DFT results

Q: What does HSE give for RbAgTiF6 (P312)?
A: The theoretical min. direct gap is 4.66 eV, the theoretical fundamental gap including spin–orbit effects is 4.54 eV and the theoretical minimum direct band gap with spin-orbit coupling is 4.54 eV.

Q: What does r2SCAN+rVV10 give for KInSiSe3 (P-1)?
A: The theoretical min. direct gap is 1.43 eV.

Q: What does r2SCAN+rVV10 give for C6H4N2O2S (P2_1/c)?
A: The theoretical min. direct gap is 2.83 eV.

Q: What does HSE give for Cs2AgLaBr6 (Fm-3m)?
A: The theoretical min. direct gap is 4.94 eV, the theoretical fundamental gap including spin–orbit effects is 4.57 eV and the theoretical minimum direct band gap with spin-orbit coupling is 4.85 eV.

Task: estimate the HSE result for Ag2BeCl4 (I-42m).
Answer: theoretical min. direct gap 4.46 eV and theoretical fundamental gap including spin–orbit effects 3.68 eV

Task: estimate the r2SCAN+U+rVV10 result for TlGe2VBr8 (P-3).
Answer: theoretical min. direct gap 1.22 eV and theoretical fundamental gap including spin–orbit effects 1.18 eV

Q: What does HSE give for BaAl2O4 (P6322)?
A: The theoretical min. direct gap is 5.76 eV and the theoretical fundamental gap including spin–orbit effects is 5.61 eV.
In experiments on BaAl2O4 (P63), the band gap is 5.8 eV (approximate).

Task: estimate the HSE result for Na4FePtO6 (C2).
Answer: theoretical min. direct gap 0.56 eV

Q: What does GW (G₀W₀@r2SCAN) give for ZnAlAsSe (R3m)?
A: The theoretical min. direct gap is 2.76 eV, the quasiparticle weight at the valence band maximum is 0.78, the Z factor at the conduction band edge is 0.81, the theoretical fundamental gap including spin–orbit effects is 2.66 eV and the theoretical minimum direct band gap with spin-orbit coupling is 2.66 eV.

Task: estimate the r2SCAN+U result for Li5V(PO4)2F2 (P2_1/c).
Answer: theoretical min. direct gap 1.96 eV

Q: What does HSE give for phosphonium bromide (PH4Br) (P4/nmm)?
A: The theoretical min. direct gap is 5.42 eV, the theoretical fundamental gap including spin–orbit effects is 5.14 eV and the theoretical minimum direct band gap with spin-orbit coupling is 5.30 eV.

Task: estimate the GW (G₀W₀@r2SCAN) result for tantalum pentoxide (Ta2O5) (Cmcm).
Answer: theoretical min. direct gap 5.37 eV, quasiparticle weight at the valence band maximum 0.76, Z factor at the conduction band edge 0.81, theoretical fundamental gap including spin–orbit effects 5.22 eV and theoretical minimum direct band gap with spin-orbit coupling 5.35 eV
Measurements on Ta2O5 (Amm2) find a band gap of 4.0 eV (powder, diffuse reflectance). Measurements on Ta2O5 (phase not stated) find a band gap of 4.0 eV (approximate).